{"formula": "Na3LiWO5(102)", "sg": "P-1, no. 2", "xc": "r²SCAN", "surface energy [J/m2]": 0.58}
{"formula": "TiGeTe6(10-1)", "sg": "C2/m, no. 12", "xc": "r2SCAN+rVV10", "surface energy [J/m2]": 0.25}
{"formula": "BeSnAsP", "sg": "Cc", "xc": "r2SCAN+rVV10", "energy of formation [eV/atom]": -0.28}
{"formula": "double perovskite Ca2ScSbO6", "xc": "r²SCAN", "shear modulus [GPa]": 95, "Young's modulus [GPa]": 239}
{"formula": "ZrTi2N4", "sg": "Cmcm, no. 63", "case": "neutral zirconium vacancy", "xc": "r²SCAN", "change of the net moment by a vacancy [μB]": 0.00}
{"formula": "Sm2MgPdO6", "sg": "P21/c, no. 14", "case": "lutetium atom occupying a palladium lattice site", "xc": "r2SCAN, against HSE06's band edges", "remark": "4f levels left out", "defect's acceptor level, above the valence-band top [eV]": 0.85, "defect's deepest level, from the nearer band edge [eV]": 0.85}
{"formula": "BaZnO2", "sg": "P3121, no. 152", "case": "carriers: electrons", "xc": "PBEsol, with HSE06's band energies", "electron mobility from full matrix elements, along the best axis [cm²/(V s)]": 72, "electron mobility in the basal plane, where the crystal is tetragonal, trigonal or hexagonal [cm²/(V s)]": 62, "electron mobility along c, where the crystal is tetragonal, trigonal or hexagonal [cm²/(V s)]": 72, "weighted electron mobility, the mobility times the density-of-states mass to the power 3/2 [cm²/(V s)]": 16, "momentum relaxation time of electrons [fs]": 15, "size of the Seebeck coefficient with 10¹⁸ electrons per cm³, by that model [μV/K]": 330}
{"formula": "V2GeN(10-11)", "sg": "P63/mmc, no. 194", "xc": "r²SCAN", "surface energy [J/m2]": 1.64}
{"formula": "Si2H2S3(102)", "sg": "P-421c, no. 114", "xc": "r2SCAN+rVV10", "surface energy [J/m2]": 0.15}
{"formula": "Tm2GeTe", "sg": "R-3m, no. 166", "xc": "r²SCAN", "shear modulus [GPa]": 46, "Young's modulus [GPa]": 113}
{"formula": "Ti11Co4Ga9", "sg": "Cmmm, no. 65", "xc": "r²SCAN", "energy of formation [eV/atom]": -0.50}
{"formula": "Ba2MnTe3(101)", "sg": "Pnma, no. 62", "xc": "r2SCAN+rVV10", "ionization energy [eV]": 3.48}
{"formula": "NiAl35As36", "sg": "P-3m1, no. 164", "xc": "r²SCAN", "density [g/cm³]": 4.74, "energy above competing phases [meV/atom]": 320, "cohesive energy [eV/atom]": 3.54, "states at Fermi level [per eV per atom]": 0.11}
{"formula": "Bi7Al8W(BO3)16(110)", "sg": "C2, no. 5", "xc": "r²SCAN", "remark": "may be polar", "surface energy [J/m2]": 0.84}
{"formula": "Sr2ZnO3", "sg": "C2/c", "xc": "r²SCAN", "bulk modulus [GPa]": 91}
{"formula": "Al32Sb16AsP15", "sg": "I-4, no. 82", "xc": "HSEsol", "energy of formation [eV/atom]": -0.45}
{"formula": "NaSi2N3", "sg": "Cmc21, no. 36", "xc": "HSE06+D3", "theoretical band gap [eV]": 6.01}
{"formula": "CuMg2AlSe4", "sg": "Pmn21, no. 31", "xc": "a search for surface states (r2SCAN)", "theoretical semilocal surface band gap [eV]": 1.90}
{"formula": "Y4GeS3", "sg": "R-3m, no. 166", "xc": "r2SCAN+rVV10", "net moment [μB/atom]": 0.00}
{"formula": "Al2GeS", "sg": "I-42d", "case": "(211) surface", "xc": "r2SCAN+rVV10", "surface energy [J/m2]": 0.96}
{"formula": "spinel CoMn2O4", "xc": "r2SCAN+U+rVV10", "density [g/cm³]": 5.12, "energy above competing phases [meV/atom]": -25}
{"formula": "Ba5Cr5O14", "sg": "P-3m1", "xc": "HSE", "theoretical least direct gap [eV]": 0.57}
{"formula": "HfTi2C2", "sg": "R-3m, no. 166", "case": "helium interstitial defect", "xc": "r²SCAN", "binding energy of one added He atom [eV]": -1.64, "volume that one added He atom takes up [Å³]": 4.1, "change of the cell's net moment with one He atom added [μB]": 4.42}
{"formula": "SrGa2O4", "sg": "P21/c, no. 14", "xc": "Slack's formula on r2SCAN's elastic constants", "lattice thermal conductivity at 300 K by Slack's formula [W/(m K)]": 1.2}
{"formula": "SrCu2GeS4", "sg": "P3221, no. 154", "xc": "HSE", "volume [Å³/atom]": 21.0, "measured": "SrCu2GeS4 (P32): volume 20.81 Å³/atom (diffraction)"}
{"formula": "Ag2BeSiSe4", "sg": "Pc", "xc": "r²SCAN", "density [g/cm³]": 5.26, "energy above competing phases [meV/atom]": 20, "cohesive energy [eV/atom]": 3.52}
{"formula": "HgCdTe2", "sg": "R3m, no. 160", "xc": "r²SCAN", "remark": "without spin-orbit coupling", "theoretical band gap [eV]": 0.15}
{"formula": "LaCuAl3", "sg": "I4mm, no. 107", "xc": "r²SCAN", "theoretical band gap [eV]": 0.00}
{"formula": "Ni2PtSi4(201)", "sg": "C2/m, no. 12", "case": "no spin", "xc": "r²SCAN", "surface energy [J/m2]": 1.66}
{"formula": "Sb3Se2(01-12)", "sg": "R-3m, no. 166", "xc": "r2SCAN+rVV10", "work function [eV]": 4.64}
{"formula": "YZrGe", "sg": "I4/mmm", "xc": "r²SCAN", "density [g/cm³]": 6.09, "energy above competing phases [meV/atom]": 27, "cohesive energy [eV/atom]": 5.35, "states at Fermi level [per eV per atom]": 0.87}
{"formula": "Bi4Te3S3", "sg": "R3m, no. 160", "case": "silicon atom occupying a bismuth lattice site", "xc": "a hydrogen-like model (on r2SCAN+rVV10's band mass)", "remark": "a hydrogen-like estimate", "defect's donor level by HSE06, below the conduction-band bottom [eV]": 0.00, "defect's deepest level by HSE06, from the nearer band edge [eV]": 0.00}